First-principles data

With LAK, we obtain for LiFeO3 (R-3) (remark: doubtful: it includes the strain energy of another functional's geometry) an E_f of -1.60 eV/atom.
Measurements on NbO2 (I41/a) find a volume of 11.59 Å³/atom (diffraction). Calculations on niobium dioxide (NbO₂) (C2/m) with DFT-HSE06 yield a V/N of 13.4 Å³ per atom.